| Formula | Symmetry | Case | Functional | Remark | Volume [Å³/atom] | observed |
|---|---|---|---|---|---|---|
| CH4N2S | P-421m, #113 | - | rVV10 | - | 12.2 | - |
| C1 Ti1 | P-6m2, #187 | - | PBEsol | - | 10.5 | C1 Ti1 (Fm-3m): volume = 10.13 Å³/atom (diffraction) |
| Co2 Li1 Sc4 | R-3m, #166 | - | PBEsol | - | 17.2 | - |
| C10H12P2O4 | P-1, #2 | 0.5 GPa | r²SCAN+D3(BJ) | - | 10.0 | - |
| C14H16Cl2N2O6 | P-1, #2 | - | rVV10 | - | 9.5 | volume = 9.91 Å³/atom (180 K, diffraction) |
| CdHgS2 | P4/mmm | - | LDA | - | 19.4 | - |
| Co1 Ir2 Pd1 Si2 | P3m1, #156 | biaxial ε∥ = -2%, (0001) plane | HSE06 | doubtful | 13.2 | - |
| Pd7In | I4/mmm | - | MACE-MPA-0 (machine-learned potential) | - | 16.0 | - |
| Pb4CdS2Se3 | R3m | at 2 GPa | PET-MAD-S 1.6 (machine-learned potential) | - | 26.1 | - |
| H4 Ni1 Rb2 | I4/mmm, #139 | - | PET-OMat-S (machine-learned potential) | - | 20.1 | - |
| Mn5 Pd1 | P-3m1, #164 | - | N12 | doubtful | 11.2 | - |
| Fe1 Pt1 Ta3 | Cmme, #67 | - | EAM (force field) | - | 16.1 | - |
| ScGaSi2 | P-3m1 | - | r²SCAN+SOC | - | 17.7 | - |
| Ag1 Al2 S4 | P-42m, #111 | biaxial ε∥ = +1.5%, (001) plane | PET-OMat-S (machine-learned potential) | - | 22.9 | - |
| ScAg2O4 | I41/a | -1% biaxial strain in the (001) plane | PBEsol | - | 11.2 | - |
| Au2 Ba1 Ge1 | P63/mmc, #194 | - | HISS | - | 26.0 | - |
| Se3 Zr2 | R-3, #148 | - | PET-MAD-S 1.6 (machine-learned potential) | - | 23.9 | - |
| Ag1 Mg1 Y2 | I-4m2, #119 | - | PBEsol | - | 24.7 | - |
| Ag1 C1 N1 | R3m, #160 | biaxial ε∥ = +1%, (11-20) plane | r²SCAN+D3(BJ) | doubtful: it relaxed to a cell whose proportions differ from the given one's by over 8% | 17.0 | - |
| Ca3 Pd1 Pt2 Sr1 | R-3m, #166 | R-3m ordering, 50% unlike pairs | PBEsol | - | 24.2 | - |
| Fe1 Pt4 Zn1 | P4/mmm, #123 | biaxial ε∥ = -3%, (001) plane | PET-OMat-S (machine-learned potential) | - | 14.3 | - |
| B1 Mg3 N3 | P4/mmm, #123 | - | WC | - | 10.9 | B1 Mg3 N3 (P63/mmc): volume = 12.46 Å³/atom (diffraction) |
| Co2Sb3 | R-3c | - | PET-OMat-S (machine-learned potential) | - | 19.5 | - |
| As1 Ca1 Zn1 | C2/m, #12 | - | PBEsol+D3 | - | 21.4 | - |